Simulation summary

Cd5STe4 [Imm2] | MACE-MPA-0 (machine-learned potential) | E$_{form}$: -0.51 eV per atom
TiAl3-type Pd3In [I4/mmm] | r²SCAN | a: 4.124 Å | cell parameter along the c axis: 7.522 Å | crystallographic density D$_x$: 11.27 g/cm³ | mean nearest-neighbour (NN) spacing: 2.791 Å [observed: a = 4.1, c = 7.476 Å]
LiSePS [Pm] | WC (remark: doubtful: it includes the strain energy of another functional's geometry) | E$_{form}$: -0.62 eV per atom
trigonal As1 In6 Sb5 [P3m1] | GGA-PBEsol | average volume per atom: 33.6 Å³/atom
Ga1 Sb1, +3.6% shear strain between [001] and [110] | r²SCAN (remark: without LO-TO splitting) | highest phonon wavenumber at q = 0 (without LO–TO splitting): 227 cm-1 [observed: unstrained Ga1 Sb1 (zinc blende, F-43m): highest zone-centre phonon = 225.6 cm⁻¹ (Raman scattering)]
monoclinic Mo5 Nb1 W2 [C2/m] | r²SCAN | average DOS within approximately ±0.2 eV of the Fermi level: 0.507 states/eV per atom
monoclinic Ag2 F6 Ga1 Hg1 [C2/m] | r²SCAN (remark: without LO-TO splitting) | highest phonon wavenumber at q = 0 (without LO–TO splitting): 533 cm-1
hexagonal Ni3 Y1 Zn2 [P6/mmm] | GGA-PBEsol | E$_{form}$: -0.39 eV per atom
RbBa2O6At [R-3] | EV93 | hole effective mass (harmonic mean over directions): 2.220 m_e
cubic Ag1 In1 La4 S8 [F$\bar{4}$3m] | revTPSS (remark: doubtful: it includes the strain energy of another functional's geometry) | E$_{form}$: -1.57 eV per atom
monoclinic O2 Sr1 V1 [C2/m] | GGA-PBEsol | E$_{form}$: -2.18 eV per atom
tetragonal Bi1 Sc1 Zr1 [P4/nmm] | MACE-MPA-0 (machine-learned potential) | bulk modulus B: 71 GPa